Simulation summary

- TiRuCoGa [F-43m], external pressure of 2 GPa: HISS (remark: doubtful) theoretical energy gap 0.76 eV
- W<sub>2</sub>IrRh [Cmmm]: DFT-PBEsol theoretical energy gap 0.00 eV
- ordered Mg<sub>0.6</sub>Zn<sub>0.4</sub>S [R-3m]: hybrid DFT (HSE06) theoretical energy gap 2.46 eV
- Rh2NiSb [I4/mmm]: WC theoretical energy gap 0.00 eV
- KN3 [R-3m]: hybrid DFT (HSE06) theoretical energy gap 5.39 eV
- Heusler TaNi<sub>2</sub>Al, +0.5% biaxial strain parallel to (001): r²SCAN+rVV10 theoretical energy gap 0.00 eV [measured: unstrained TaNi2Al (Heusler, Fm-3m): band gap = 0 eV (a metal, no gap)]
- Pb<sub>6</sub>CdSe<sub>7</sub> [I4/mmm], +0.5% biaxial strain parallel to (110): GW (G0W0 from r²SCAN) (remark: doubtful: the step to a band edge, which was taken from another method's bands, may not hold here) theoretical energy gap 0.94 eV
- ordered In<sub>0.5</sub>Ga<sub>0.25</sub>Al<sub>0.25</sub>As<sub>0.75</sub>P<sub>0.25</sub> [Cm], +1% biaxial strain parallel to (001): PBEsol+D3(BJ) theoretical energy gap 0.47 eV
- Ag2CoSnS4 [I-42m], +1.6% biaxial strain in the (100) plane, other dimensions held: PBEsol+DMFT theoretical energy gap 0.93 eV
- Na<sub>2</sub>MoBr<sub>6</sub> [R-3], -4.5% [11-20] uniaxial strain: hybrid DFT (HSE06) (remark: doubtful) theoretical energy gap 1.12 eV
- La2Pt4ZnAg3 [C222], -2% biaxial strain in the (100) plane: hybrid DFT (HSE06) theoretical energy gap 0.00 eV
- Sc3Pt2Ga [Immm]: optB88-vdW theoretical energy gap 0.00 eV
- NbMoN [P4/nmm], +2% (001) biaxial strain, out-of-plane dimension fixed: WC theoretical energy gap 0.00 eV
- Hf<sub>4</sub>C<sub>3</sub>N [Pm-3m]: DFT (LDA) theoretical energy gap 0.00 eV
- Ca<sub>4</sub>AsTe<sub>2</sub>Cl [I4/mmm]: hybrid DFT (HSE06) theoretical energy gap 2.35 eV
- ordered MgS<sub>0.25</sub>Se<sub>0.75</sub> [Pm-3m], external pressure of 9 GPa: GLLB-SC theoretical energy gap 4.21 eV
- Pb<sub>2</sub>Ge<sub>3</sub>C [Cm]: DFT-PBEsol theoretical energy gap 0.00 eV
- Ba<sub>4</sub>SnP [P4/mmm]: DFT-PBEsol theoretical energy gap 0.00 eV
- wurtzite Si<sub>0.5</sub>Ge<sub>0.5</sub>, external pressure of 1.5 GPa: hybrid DFT (HSE06) theoretical energy gap 0.98 eV [measured: Si0.5Ge0.5 (alloy, amorphous): optical gap = 1.45 eV (film, hydrogenated a-Si,Ge:H, about 50 at.% Ge, glow discharge, Tauc plot)]
- SnGe<sub>2</sub>N<sub>4</sub> [Imma]: HLE17 theoretical energy gap 0.85 eV
- Sc<sub>2</sub>TiAlN [P4/mmm]: DFT-PBEsol theoretical energy gap 0.00 eV
- Sn2Ge5C [Cmm2], -0.8% biaxial strain in the (100) plane: hybrid DFT (HSE06) theoretical energy gap 0.00 eV
- hexagonal PdTe, -2.4% biaxial strain parallel to (10-10): hybrid DFT (HSE06) theoretical energy gap 0.00 eV [measured: unstrained PdTe (P63/mmc): band gap = 0 eV (a metal, no gap)]
- SnGe5 [Imm2], +1.5% biaxial strain in the (010) plane: LDA+SOC theoretical energy gap 0.00 eV
- NiSn [P6<sub>3</sub>/mmc], using the PtSn cell parameters: SOGGA theoretical energy gap 0.00 eV
- Hf<sub>4</sub>AlSiC<sub>2</sub> [P-6m2]: DFT (LDA) theoretical energy gap 0.00 eV
- Sr<sub>2</sub>CdO<sub>3</sub> [Imm2], +2.4% biaxial strain parallel to (001): DSH theoretical energy gap 3.72 eV
- CaNbSbO6 [Cm]: DD-r²SCANH theoretical energy gap 5.85 eV
- Rb2AgBr3Cl [Amm2]: LDA+SOC theoretical energy gap 0.00 eV
- trigonal BaSi<sub>2</sub>, shear strain of +3.6% between the [0001] and [1-100] directions: hybrid DFT (HSE06) theoretical energy gap 0.00 eV [measured: unstrained BaSi2 (orthorhombic, BaSi2 type, Pnma): band gap = 1.3 eV (300 K, indirect; one of two listed values)]
- Nb2Si [P63/mmc], on the lattice of Hf2Si: DFT-PBEsol theoretical energy gap 0.00 eV
- In3AlSe6 [R3], +1.5% biaxial strain in the (0001) plane: r²SCAN-L theoretical energy gap 0.00 eV